1. monoclinic hafnium zirconium tin sulfide HfZr2SnS8 in C2/m, S(i)[0], 24-site supercell, all Δμ = 0 relative to the elemental phases: PBE formation energy 0.53 eV
2. akimotoite (MgSiO3) in R-3, (11-20) face, 9.6 Å thick film: HSE06@PBE electron affinity 2.78 eV
3. tetragonal Au3CuIn2 intermetallic in P4mm, (110) face, 10.0 Å thick film: r2SCAN+D4 work function 4.59 eV
4. CaF2 in Fm-3m: GW (G₀W₀@PBE) calculated band gap 10.39 eV [experiment: band gap 12.0 eV (298 K)]
5. zincblende CdSe in F-43m: PET-OMat-S (machine-learned potential) volume 29.9 Å³ per atom [experiment: CdSe (P63mc): volume 28.05 Å³/atom (diffraction)]
6. wurtzite Si0.5Ge0.5: PBEsol elastic constant C44 45.14 GPa, Poisson's ratio (Hill average) 0.215, longitudinal speed of sound in a polycrystal 6.315 km/s, transverse speed of sound in a polycrystal 3.803 km/s, elastic Debye temperature 452.2 K
7. trigonal WPN in P3m1: PBE bulk modulus 241 GPa
8. Ta2VC3 in C2/c, (010) surface, 13.9 Å film: PBEsol density of states within about 0.2 eV of the Fermi level 0.420 states/eV per atom
9. trigonal ordered W0.5Mo0.5SeTe in P3m1, Bi(Te) (next to 3 W), substitution level 1/8: PBE (remark: doubtful) net spin moment of the cell 0.323 μB, largest spin moment on one atom 0.059 μB
10. tetragonal ordered PbTe0.5S0.5 in P4/mmm: r2SCAN volume 30.9 Å³ per atom
11. rhombohedral ordered In0.6Al0.4P(11-20) slab in R3m, 6.1 Å thick film: PBE electron affinity 4.72 eV
12. rocksalt SrO(001) slab in Fm-3m, 12.8 Å thick film: PBEsol ionization potential 3.64 eV
13. trigonal ordered Ge0.25Si0.75 in P3m1, V(Ge)[0] (site 3 of 4), 48 atoms per supercell: r2SCAN (remark: doubtful) net spin moment of the cell 0.497 μB, largest spin moment on one atom 0.058 μB
14. monoclinic SnGeSi5C5 in Cm: r2SCAN formation energy 0.57 eV per atom
15. tungsten molybdenum sulfide W2MoS6, V(W)[0] (site 1 of 2) in a sheet, 27 atoms per supercell: PBE work function 5.46 eV
16. triclinic HfSnGe2Si2N8 in P1, V(Si)[0] (site 2 of 2), 28 atoms per supercell: rSCAN net spin moment of the cell 4 μB, largest spin moment on one atom 0.596 μB
17. monoclinic Ti2GeO6 in C2: rigid-ion Morse (force field) volume 18.5 Å³ per atom
18. Al2Cu intermetallic, (100)-oriented film, approx. thickness 13 Å, Ni instead of the outermost Cu: PBE calculated band gap 0.00 eV
19. α-GaN(10-10) slab, 11.0 Å thick film: HSE06@PBE ionization potential 6.53 eV [experiment: GaN (P63mc): ionisation energy 7.5 eV (p-type; sum of electron affinity and band gap)]
20. CoAl7 in C2/m: PBEsol lattice constant a 17.74 Å, lattice constant b 2.837 Å, lattice constant c 4.733 Å, density 3.470 g/cm³, mean distance to the nearest neighbour 2.633 Å, β of the conventional cell 95.26 °
21. tetragonal In3As2Sb(100) slab in I-4m2, 6.6 Å thick film: r2SCAN mean distance to the nearest neighbour 2.680 Å, distance between the film's outermost nuclei 5.186 Å, shortest distance between two atoms 2.642 Å
22. rhombohedral ordered In0.5Ga0.5S in R3m: r2SCAN+rVV10 mean electron effective mass 0.18 electron masses
23. monoclinic ordered Ge0.5Si0.5O2(001) slab in P2_1/c, 9.4 Å thick film: SevenNet-l3i5 (machine-learned potential) surface energy 1.45 J/m²
24. o-HfO2(100) slab in Pca2_1, 10.4 Å thick film: PBEsol electron affinity 3.08 eV [experiment: HfO2 (phase not stated): electron affinity 2.5 eV]